Calculated properties

With PET-OMat-S (machine-learned potential), we obtain for mercury molybdenum fluoride (HgMoF6) (P6_3/mmc) (remark: doubtful: it relaxed to a cell whose proportions differ from the given one's by over 8%) a volume of 24.9 Å³/atom.
With LDA, we obtain for strontium platinum fluoride (SrPtF6) (Fm-3m) ((001) biaxial strain, ε = +3%) a volume of 20.3 Å³/atom.
Calculations on BiO12Sb7 (P1) with r²SCAN+D3(BJ) (remark: doubtful: it relaxed to a cell whose proportions differ from the given one's by over 8%) yield a volume of 16.5 Å³/atom.
Calculations on GeO8Sn2Zn2 (C2/m) with LDA yield a volume of 11.6 Å³/atom.
Calculations on the Ir-Mn compound IrMn (P4/mmm) ((001) biaxial strain, ε = +1%) with r2SCAN yield a volume of 13.8 Å³/atom. Experimentally, unstrained IrMn (P4/mmm) has a volume of 13.53 Å³/atom (diffraction).
With r2SCAN, we obtain for CuNiCo2O4 (P2/m) a volume of 9.6 Å³/atom.
With r2SCAN, we obtain for potassium actinium bismuth telluride (K2AcBiTe4) (P2/m) a volume of 39.6 Å³/atom.
Calculations on the Mo-Cu-Ru-Ni compound MoCu3RuNi3 (Cm) with SevenNet-0 (machine-learned potential) yield a volume of 12.3 Å³/atom.
Calculations on HfPd5 (Cmmm) with MACE-MPA-0 (machine-learned potential) yield a volume of 16.1 Å³/atom.
With PBEsol, we obtain for NaScBi2O6 (R3) a volume of 14.1 Å³/atom.
Calculations on the Ca-Sn-Bi compound CaSn2Bi2 (R-3m) ((10-10) biaxial strain, ε = -1%) with r2SCAN yield a volume of 32.2 Å³/atom.
Calculations on ordered CoSi0.5Ge0.5 (Cm) (uniaxial [001] strain of +1.6%) with r2SCAN yield a volume of 12.3 Å³/atom.
With OFR2, we obtain for the Cu-Cd compound Cu7Cd (Fm-3m) (at 20 GPa) a volume of 11.2 Å³/atom.
With r2SCAN, we obtain for Cu2HfHgS3Se (Cm) a volume of 21.9 Å³/atom.
With MACE-MPA-0 (machine-learned potential), we obtain for manganese gallium germanide (Mn5Ga2Ge) (I-4m2) ((001) biaxial strain, ε = -1%) (remark: not the ground state) a volume of 13.0 Å³/atom.
Calculations on BiGa2O8Sb (Immm) with MACE-MPA-0 (machine-learned potential) yield a volume of 11.8 Å³/atom.
With HSE06, we obtain for indium gallium zinc oxide (InGaZnO4) (R3m) a volume of 11.7 Å³/atom.
With PBEsol, we obtain for the Mo-Cr-Ga compound MoCr4Ga (F-43m) a volume of 12.4 Å³/atom.
Calculations on Hg2Mg3SSe4 (R3m) (uniaxial [0001] strain of +1.6%) with PET-MAD-S 1.6 (machine-learned potential) yield a volume of 27.2 Å³/atom.
Calculations on Nb2RuIrO8 (Imm2) (+1% biaxial strain in the (001) plane) with MACE-MPA-0 (machine-learned potential) yield a volume of 11.7 Å³/atom.
Calculations on Cu4ScSr2YZn4 (C2/m) with HSE06 yield a volume of 21.4 Å³/atom.
Calculations on BGeLiS4 (I-4) (ordering with I-4 symmetry, 78% of pairs unlike) with PET-OMat-S+D3(BJ) (machine-learned potential) yield a volume of 18.1 Å³/atom.
Calculations on CLiNO (Cmcm) with r²SCAN+D3(BJ) yield a volume of 10.1 Å³/atom.
With rSCAN, we obtain for Mg2As2O7 (P-1) a volume of 11.8 Å³/atom. When Mg2As2O7 (C2/m) is measured, the volume is 11.77 Å³/atom (diffraction).
With PET-OMAD-S (machine-learned potential), we obtain for AsGa2In2Sb3 (P4mm) a volume of 24.4 Å³/atom.
With PET-OMAD-S (machine-learned potential), we obtain for thortveitite-type In2O7Si2 (uniaxial [001] strain of +1.6%) a volume of 12.1 Å³/atom. In experiments on unstrained In2O7Si2 (C2/m), the volume is 11.89 Å³/atom (300 K, diffraction).
With r²SCAN+rVV10, we obtain for HgSSi (P3m1) a volume of 23.2 Å³/atom.
With SevenNet-0 (machine-learned potential), we obtain for the Ru-Pt compound Ru7Pt (P4/mmm) a volume of 14.2 Å³/atom.
With PBEsol, we obtain for Lu2Mo2C3 (C2/m) (-0.75% biaxial strain in the (001) plane) a volume of 13.6 Å³/atom.
With PBEsol, we obtain for Co2PdGeSi2 (P4/mmm) (at 3 GPa) a volume of 12.0 Å³/atom.
Calculations on the Ti-Al compound Ti3Al (P6_3/mmc) ((11-20) biaxial strain, ε = +0.5%) with MACE-MPA-0+D3(BJ) (machine-learned potential) yield a volume of 16.0 Å³/atom. In the lab, unstrained Ti3Al (P63/mmc) shows a volume of 16.72 Å³/atom (300 K, diffraction).
With MACE-MPA-0 (machine-learned potential), we obtain for the Ru-Fe-Co-Ga compound RuFeCoGa (P4/nmm) a volume of 12.7 Å³/atom.